Benchmark for Li2Th(AsO4)2 (P21/c)

Volume. In the lab it is 13.12 Å³/atom (293 K, diffraction). Calculations give 13.02 Å³/atom with DFT-r2SCAN.